Formula & Space group & System & Theory & Remark & Result & experiment \\
\hline
W5Al & Cmmm & - & PET-OMat-S (machine-learned potential) & - & mean atomic volume 16.0 Å³ per atom & - \\
VNi & Cmmm & - & r²SCAN & - & E_f -0.10 eV/atom & - \\
MoWS6 & P4cc & - & TM & doubtful: it includes the strain energy of another functional's geometry & E_f -0.33 eV/atom & - \\
CsLiMgS2 & C2/m & - & GGA-PBEsol & - & bulk modulus B0 31 GPa & - \\
Na2SnF6 & P-31m & - & AM05 & - & electron band mass 0.68 m₀ & - \\
cubic perovskite cesium magnesium chloride & Pm-3m & - & BLYP & - & lowest optical-branch frequency at the BZ center (negative for an imaginary mode) 72.45 cm^-1; direction-averaged optical dielectric constant 2.865; mean long-wavelength refractive index 1.692; birefringence (ne − no) 0.000 & - \\
BeZnTe2 & P3m1 & - & vdW-DF3-opt1 & - & computed energy band gap 1.65 eV & - \\
full-Heusler LiIrGa2 & - & - & HSE06 & - & computed energy band gap 0.00 eV & band gap = 0 eV (a metal, no gap) \\
Sr2CP2ClBr & Cm & - & LDA & - & directional harmonic mean hole mass ⟨1/mh*⟩⁻¹ 0.596 m₀ & - \\
ZnAl4As4S & R3m & (0001) in-plane biaxial strain of +2.4% & GGA-PBEsol & without LO-TO splitting & top zone-centre optical mode 436 cm^-1 & - \\
PtMnS4 & P2/m & - & HSE06 & not the ground state; doubtful: it includes the strain energy of another functional's geometry & E_f -0.48 eV/atom & - \\
ZrNi2P2 & I4/mmm & (100) in-plane biaxial strain of +1% & optB86b-vdW & - & mean atomic volume 13.2 Å³ per atom & - \\
Sn2TeMoS8 & P3m1 & - & rVV10 & - & lowest optical-branch frequency at the BZ center (negative for an imaginary mode) -79.21 cm^-1 & - \\
SrLa2AlC & P4/mmm & on the lattice of SrLa2AlO & HSE06 & - & mean density of states in a window of roughly ±0.2 eV centred on EF 0.849 states/eV per atom & - \\
HfSn3SSe7 & P3m1 & (0001) in-plane biaxial strain of -2.4% & r2SCAN+D3(BJ) & - & mean atomic volume 24.8 Å³ per atom & - \\
Sr2AlO4 & I4/mmm & - & SevenNet-0 (machine-learned potential) & - & bulk modulus B0 118 GPa & - \\